First-principles data

According to GGA-PBEsol, Ru5Rh (P-6m2) has a lattice parameter a of 2.693 Å, a cell length c of 12.77 Å, a ρ of 12.59 g/cm3 and a mean NN distance of 2.620 Å.
At the r2SCAN meta-GGA level, ordered Hf0.8Ti0.2C (Immm) (biaxial ε_∥ = -1.6%, (100) plane) shows a lattice parameter a of 3.266 Å, a length of lattice vector b of 4.512 Å, a cell length c of 15.93 Å, a ρ of 11.63 g/cm3, a mean NN distance of 2.251 Å and a shortest Hf–X distance (X in the first shell) of 2.256 Å.
According to GGA-PBEsol, Ag2TaNbO6 (R-3) (-1% strain applied along the [0001] axis) has a lattice parameter a of 5.490 Å, a cell length c of 13.69 Å, a ρ of 8.166 g/cm3, a mean NN distance of 2.063 Å, a shortest Ag–X distance (X in the first shell) of 2.362 Å and a first-shell Ag bond distance (max.) of 2.362 Å.
According to GGA-PBE, VHI (P63/mmc) (at 4 GPa) has a lattice parameter a of 4.654 Å, a cell length c of 6.932 Å, a ρ of 4.569 g/cm3, a mean NN distance of 2.051 Å, a shortest H–X distance (X in the first shell) of 1.733 Å and a first-shell H bond distance (max.) of 1.733 Å.
According to GGA-PBE, HfZr3O8 (P-4m2) has a lattice parameter a of 3.614 Å, a cell length c of 10.54 Å, a ρ of 7.001 g/cm3, a mean NN distance of 2.076 Å, a shortest O–X distance (X in the first shell) of 2.068 Å and a first-shell O bond distance (max.) of 2.079 Å.
At the GGA-PBEsol level, MoAg (Cmmm) shows a lattice parameter a of 3.716 Å, a length of lattice vector b of 3.743 Å, a cell length c of 4.512 Å, a ρ of 10.79 g/cm3 and a mean NN distance of 2.637 Å.
According to PBE+D3(BJ), PtSSe (P3m1) (P3m1 order with 25% unlike pairs) has a lattice parameter a of 3.675 Å, a cell length c of 18.97 Å, a ρ of 9.166 g/cm3 and a mean NN distance of 2.456 Å.
According to GGA-PBEsol, Li2SrSnS4 (I-42m) (at 3 GPa) has a lattice parameter a of 6.552 Å, a cell length c of 7.561 Å, a ρ of 3.565 g/cm3, a mean NN distance of 2.464 Å, a shortest Li–X distance (X in the first shell) of 2.404 Å and a first-shell Li bond distance (max.) of 2.404 Å. In experiments on Li2SrSnS4 (tetragonal, I-42m) at ambient pressure, the density is 3.296 g/cm³ (calculated from X-ray cell). In experiments on Li2SrSnS4 (I-42m) at ambient pressure, a = 6.659, c = 7.918 Å (296 K, diffraction).
At the GGA-PBEsol level, In3AlSb4 (R3m) (+3% biaxial strain in the (0001) plane) shows a lattice parameter a of 4.688 Å, a cell length c of 87.50 Å, a ρ of 5.137 g/cm3, a mean NN distance of 2.785 Å, a shortest Sb–X distance (X in the first shell) of 2.672 Å and a first-shell Sb bond distance (max.) of 2.852 Å.
According to PBE+D3(BJ), ordered W0.25Mo0.75S2 (Imm2) (biaxial ε_∥ = -1%, (010) plane) has a lattice parameter a of 3.118 Å, a length of lattice vector b of 24.24 Å, a cell length c of 5.401 Å, a ρ of 5.924 g/cm3, a mean NN distance of 2.394 Å and a shortest Mo–X distance (X in the first shell) of 2.393 Å.
At the GGA-PBE level, alpha-copper indium selenide (at 0.5 GPa) shows a lattice parameter a of 5.850 Å, a cell length c of 11.78 Å, a ρ of 5.542 g/cm3, a mean NN distance of 2.490 Å, a shortest Se–X distance (X in the first shell) of 2.436 Å and a first-shell Se bond distance (max.) of 2.651 Å. As measured, CuInSe2 (chalcopyrite, I-42d) at ambient pressure has a = 5.785, c = 11.56 Å (298 K) and a density of 5.77 g/cm³.
According to PBE+D3(BJ), WSTe (R3m) (at 2 GPa) has a lattice parameter a of 3.300 Å, a cell length c of 18.73 Å, a ρ of 9.692 g/cm3, a mean NN distance of 2.513 Å and a mean W-site bond distance (CN = 3) of 2.415 Å.
At the GGA-PBEsol level, scandium (R-3m) (biaxial ε_∥ = -1%, (0001) plane) shows a lattice parameter a of 3.223 Å, a cell length c of 23.25 Å, a ρ of 3.212 g/cm3, a mean NN distance of 3.171 Å, a shortest Sc–X distance (X in the first shell) of 3.159 Å and a first-shell Sc bond distance (max.) of 3.223 Å. Experiment gives unstrained Sc (α, P63/mmc) a density of 2.99 g/cm³ (293 K).